At the WC level, hexagonal LiZnSb in P63mc shows a cell volume per atom of 19.8 Å³ per atom. At the MACE-MPA-0 (machine-learned potential) level, BaSrCa2O2Te2 in P3m1 shows a polycrystalline shear modulus in the Voigt-Reuss-Hill approximation of 14.88 GPa, a VRH Young's modulus of 39.12 GPa, a c11 of 49.69 GPa, a c12 of 27.51 GPa, a c13 of 27.31 GPa and a c33 of 52.02 GPa. At the rev-vdW-DF2 level, HfSeH2 in R-3m (-3% biaxial strain in the (0001) plane, other dimensions held) shows an E(ε) − E(0) of 20.04 meV/atom and an average in-plane stress (tensile positive) of -8.916 GPa. According to HSE12, B19 TiPd in Pmma (+2.4% biaxial strain in the (100) plane, other dimensions held) (remark: without LO-TO splitting) has a highest-frequency Γ mode without LO–TO splitting of 214 1/cm. At the WC level, Mn2InGe in P4/mmm shows an electronic density of states near the Fermi level (within about 0.2 eV) of 0.596 states/eV per atom, an average Fermi velocity of 3.078 10⁵ m/s, a near-EF spin polarization of -19.01 % and a maximum site-projected spin moment of 1.907 μ_B. According to HSE06, PbPtWO6 in P312 has a cell volume per atom of 14.2 Å³ per atom. At the r2SCAN level, SrCu2Sn2 in C2/m shows a lattice constant a of 11.27 Å, a lattice constant b of 4.319 Å, a c lattice constant of 4.834 Å, a density ρ of 6.716 g/cm3, a mean distance to the closest neighbouring atom of 2.713 Å and a conventional unit-cell parameter β of 108.1 deg. In the lab, it shows a = 11.197, b = 4.322, c = 4.859 Å (single crystal, diffraction, on the paper's own axes). At the HSE06 level, ZnAu3 in Pm-3m shows a c44 of 36.13 GPa, a Voigt-Reuss-Hill Poisson ratio ν_VRH of 0.417, a longitudinal sound velocity vl (polycrystalline) of 3.237 km s⁻¹, an aggregate shear-wave velocity VS of 1.222 km s⁻¹ and a Debye temperature from elastic wave velocities of 161.2 K. At the r2SCAN level, WP2 in C2/m (shear strain of +3.6% between the [100] and [010] directions) shows an EPC constant λ of 0.376 and an electronic mean free path at T = 300 K of 5.560 nm. At the HSE06 level, Pb2HfTiO6 in Cm shows a calculated bandgap of 2.86 eV. At the r2SCAN level, BaPbBO3Br in P3 ((0001) in-plane biaxial strain of +2.4%, no out-of-plane cell relaxation) shows a mean distance to the closest neighbouring atom of 1.975 Å, a min. Ba–1NN distance of 2.612 Å and a distance from barium to the furthest atom in its first coordination sphere of 2.612 Å. According to HSE06, NaZn2AlS4 in I-42m has a calculated bandgap of 3.58 eV. At the TM level, NaYO2 in P63/mmc (+2% [11-20] uniaxial strain, lateral dimensions fixed) shows an E(ε) − E(0) of 3.082 meV/atom and a uniaxial stress (tension positive) of 4.072 GPa. At the LDA level, SrLaAu2P2 in P-3m1 (under uniaxial strain of -3.6% in the [11-20] direction) shows a calculated bandgap of 0.00 eV. At the MACE-MPA-0 (machine-learned potential) level, K3ScCl6 in R-3 shows a polycrystalline shear modulus in the Voigt-Reuss-Hill approximation of 6.67 GPa, a VRH Young's modulus of 17.54 GPa, a c11 of 28.23 GPa, a c12 of 13.82 GPa, a c13 of 9.57 GPa and a c33 of 21.62 GPa. At the HSE06 level, Ta2Ti5 in I4/mmm shows a cell volume per atom of 17.5 Å³ per atom.